Simulation summary

## TiTaRu$_2$ (P4/mmm, tetragonal), +1% biaxial strain in the (001) plane
PET-MAD-S 1.6 (machine-learned potential) results
volume: 15.4 Å³/atom

## orthorhombic tridymite (SiO$_2$) (C222$_1$, orthorhombic)
GGA-PBE results
volume: 15.7 Å³/atom
lab value: volume 15.08 Å³/atom (diffraction)

## anatase HfO$_2$
r²SCAN results
volume: 14.0 Å³/atom
lab value: HfO2 (P21/c): volume 11.53 Å³/atom (diffraction)

## Cd$_3$ZnTe$_4$ (Cm, monoclinic), -3% biaxial strain in the (001) plane
PET-OMAD-S (machine-learned potential) results
volume: 31.7 Å³/atom

## PbTiO$_2$S (P4/mmm, tetragonal)
GGA-PBEsol results
volume: 15.2 Å³/atom

## KPbAs (P4$_2$/mmc, tetragonal)
optB88-vdW results
volume: 37.4 Å³/atom

## Pb$_2$HfTiO$_6$ (Fm$\bar{3}$m, cubic)
AM05 results
volume: 12.9 Å³/atom

## WMoS$_2$Se$_2$ (Cm, monoclinic), -0.5% biaxial strain in the (100) plane
GFN1-xTB (tight binding) results
volume: 18.0 Å³/atom

## VMoSiN (R3m), at 1.5 GPa
GGA-PBE results
volume: 11.8 Å³/atom

## ZnNi$_3$O$_4$ (R$\bar{3}$m, rhombohedral), -2% biaxial strain in the (0001) plane
GGA-PBEsol results
volume: 8.8 Å³/atom

## β-Si$_3$N$_4$ (P6$_3$/m, hexagonal), +2.4% uniaxial strain along [1-100]
CHGNet 0.3.0 (machine-learned potential) results
volume: 10.7 Å³/atom
lab value: unstrained Si3N4 (P63/m): volume 10.39 Å³/atom (150 K, diffraction)

## Cs$_2$Au$_2$Br$_3$Cl$_3$ (Fmm2, orthorhombic)
PET-OMAD-S (machine-learned potential) results
volume: 30.8 Å³/atom